| crystal | space group | case | theory | remark | result | observed |
|---|---|---|---|---|---|---|
| NaBeAs | P6₃/mmc, no. 194 | - | PBEsol | - | mean atomic volume 19 Å³/atom | volume 18.85 Å³/atom (diffraction) |
| TiNiCuAl | F4̄3m, no. 216 | - | r2SCAN | - | resistivity ρ at 300 K 33 μΩ-cm | - |
| Pt₂Ni₂Cu₃Ru | Fmmm, no. 69 | - | r2SCAN | - | mean atomic volume 13 Å³/atom | - |
| GaBr₂I | C2/m, no. 12 | P = 2 GPa | LDA | - | mean atomic volume 30 Å³/atom | - |
| Ba₄Cu | Pm3̄m, no. 221 | cell parameters taken from Ba₄Pt | HSE06 | without LO-TO splitting | ω_max(Γ) 123 1/cm | - |
| Ba₂Cd₂P₂O | I4/mmm, no. 139 | - | HSE06 | - | bulk modulus B 51 GPa | - |
| Ta₂FeCoCu₄ | Cmmm, no. 65 | - | HSE06 | - | heat of formation 0.3 eV atom⁻¹ | - |
| SnHfF₆ | Fm3̄m, no. 225 | - | PBEsol | - | static εr 11 | - |
| MgS2 | Pnnm | - | LDA | - | mean atomic volume 19 Å³/atom | - |
| WAlO₄ | Cmmm, no. 65 | (001)-plane biaxial strain: -2% | LDA | - | mean atomic volume 10 Å³/atom | unstrained WAlO4 (C2/m): volume 9.78 Å³/atom (diffraction) |
| Zr₅C₂N₃ | P6̄m2, no. 187 | cell parameters taken from Nb₅C₂N₃ | optB86b-vdW | - | mean density of states in a window of roughly ±0.2 eV centred on EF 0.496 states/eV per atom | - |
| ZrTiMoCu | F-43m | - | r2SCAN | - | mean atomic volume 16 Å³/atom | - |